Compound	Symmetry	Case	observed	Functional	Remark	Result
Bi3MnNbO9 (bismuth manganese niobium oxide)	P2_1, no. 4	-	-	PBE+U	-	net magnetization 0.21 μ_B/atom
O4 Si1 Ti1	I-4, no. 82	-	-	optB88-vdW	doubtful: it relaxed to a cell whose proportions differ from the given one's by over 8%; without LO-TO splitting	highest Γ-point phonon frequency 969 cm^-1
Hf2NbN3 (hafnium niobium nitride)	Immm, no. 71	on the lattice of Ti2NbN3	-	vdW-DF-cx	-	N(E) within ~0.2 eV of EF 0.281 states/eV per atom
Mo	Im-3m, no. 229	-	shear modulus = 126 GPa (polycrystal, 293 K), Young's modulus = 329 GPa (wire), C11 = 463.7 GPa (single crystal, 273 K), C12 = 172 GPa (single crystal, 293 K), C44 = 109 GPa (bcc, single crystal)	MACE-MPA-0 (machine-learned potential)	-	VRH shear modulus G 109.4 GPa; VRH-averaged elastic modulus E 293.5 GPa; elastic constant C11 515.8 GPa; elastic constant C12 202.8 GPa; elastic constant C44 85.86 GPa
A7 Sb	-	-1.2% biaxial strain in the (0001) plane	unstrained Sb (amorphous): band gap = 0.1 eV	LDA	-	calculated band gap 0.00 eV
InAlPAs	P3m1	+1% biaxial strain in the (0001) plane, other dimensions held	-	GW (G₀W₀@PBE)	-	calculated Eg (direct) 1.829 eV
HfSnS4 (hafnium tin sulfide)	P-4m2, no. 115	at 1.5 GPa	-	PBE	-	V/N 21.6 Å3/atom
ordered GeZr0.5Ti0.5O3	Fm-3m, no. 225	-	-	LAK	-	electron effective mass m* 0.31 mₑ
intermetallic MnFeCoNi5	Pmm2, no. 25	-	-	revPBE	-	net magnetization 1.32 μ_B/atom
CSi5	P3m1	-	-	revTPSS	-	E_f 0.24 eV/atom
Hf2CGe	Imm2	-	-	MACE-MPA-0 (machine-learned potential)	-	lowest zone-centre optic mode frequency (negative when imaginary) 76.67 cm^-1
Na3Ag2F5	R-3m	-	-	PBEsol	-	electron effective mass m* 0.64 mₑ
Ni6GaSn	P-6m2	+1.2% biaxial strain in the (0001) plane	-	PBE	-	a 5.276 Å; c-axis lattice parameter 4.132 Å; ρ 9.010 g/cm³; average distance from each atom to its closest neighbor 2.540 Å; minimum distance from Ni to its nearest neighbors 2.504 Å; longest Ni bond length in the first coordination shell 2.773 Å
SnGe3Te4	Cm	-	-	MS2	doubtful	electron effective mass m* 0.25 mₑ
ordered CdTe0.25Se0.5S0.25	P-42m, no. 111	-	-	Stillinger-Weber (force field)	-	V/N 28.4 Å3/atom
In2SnO5 (indium tin oxide)	Pnma, no. 62	-	-	SevenNet-l3i5 (machine-learned potential)	-	VRH shear modulus G 40.53 GPa; VRH-averaged elastic modulus E 106.2 GPa
TaSe2 (tantalum selenide)	P6_3/mmc, no. 194	-	a = 3.437 Å (2H), density = 8.66 g/cm³ (2H)	PBE+D3(BJ)	-	a 3.423 Å; c-axis lattice parameter 12.70 Å; ρ 8.734 g/cm³; average distance from each atom to its closest neighbor 2.595 Å
ordered Sn0.5Ge0.25Si0.25	C2/m, no. 12	-	-	vdW-DF-cx	-	E_f 0.11 eV/atom
intermetallic DyMnAl3	P4/mmm, no. 123	-	-	PBE	-	V/N 17.8 Å3/atom
ordered Ta0.5Nb0.5N	P3m1, no. 156	at 10 GPa	-	PBEsol	-	V/N 12.3 Å3/atom
ZrSSe	-	sheet	-	LDA	-	valence band maximum below the vacuum level 5.97 eV
B1 Li1 Se1 Te1	Pmm2, no. 25	on the lattice of LiBSTe	-	PBE+D4	-	N(E) within ~0.2 eV of EF 0.165 states/eV per atom; Fermi-surface average of vF 9.766 10⁵ m/s
Re2RuPtSi2	Pmn21	-0.8% biaxial strain in the (010) plane	-	PBEsol	-	a 3.910 Å; b lattice parameter 5.916 Å; c-axis lattice parameter 7.033 Å; ρ 14.80 g/cm³; average distance from each atom to its closest neighbor 2.345 Å; minimum distance from Re to its nearest neighbors 2.402 Å
wurtzite ZnSe	-	-	ZnSe (F-43m): longitudinal speed of sound = 4.37 km/s, transverse speed of sound = 2.46 km/s, Debye temperature = 289 K (calorimetric, low-temperature heat capacity); ZnSe (sphalerite, F-43m): Poisson's ratio = 0.28 (CVD material)	Stillinger-Weber (force field)	-	elastic constant C44 25.08 GPa; Hill-averaged Poisson ratio 0.311; longitudinal wave velocity of the polycrystalline aggregate 4.333 km s⁻¹; transverse sound velocity vt of the polycrystalline aggregate 2.268 km s⁻¹; Debye temperature from elastic constants 266.5 K
M-YTaO4	C2/c	-	-	TPSS	doubtful: it includes the strain energy of another functional's geometry	E − E(P-4m2) -202.5 meV per atom
ordered AlP0.5As0.25Sb0.25	Pmm2, no. 25	-	-	LDA+SOC	-	calculated band gap 0.41 eV
LaYLu2O6 (lanthanum yttrium lutetium oxide)	P-3m1, no. 164	-	-	PBE	-	directional harmonic mean hole mass ⟨1/mh*⟩⁻¹ 1.219 mₑ
Ga1 In5 S1 Se5	P3m1, no. 156	+3% uniaxial strain along [1-100], other dimensions held	-	PBE+D3(BJ)	-	average distance from each atom to its closest neighbor 2.624 Å; minimum distance from Se to its nearest neighbors 2.552 Å; longest Se bond length in the first coordination shell 2.670 Å
ordered Si0.5Ge0.5	Pmma, no. 51	-	-	Tersoff (force field)	-	VRH shear modulus G 55.82 GPa; VRH-averaged elastic modulus E 137.7 GPa; E − E(Cm) 0.24 meV per atom
Ga1 O4 P1	I-4, no. 82	on the lattice of AlPO4	-	PBE	-	average distance from each atom to its closest neighbor 1.597 Å; ⟨d⟩ from the Ga site to its 4 NNs 1.846 Å
NaTlIn2C2	P-6m2	-	-	PBE	-	N(E) within ~0.2 eV of EF 0.278 states/eV per atom
GaY5N6	Amm2	-	-	PBEsol	-	V/N 15.9 Å3/atom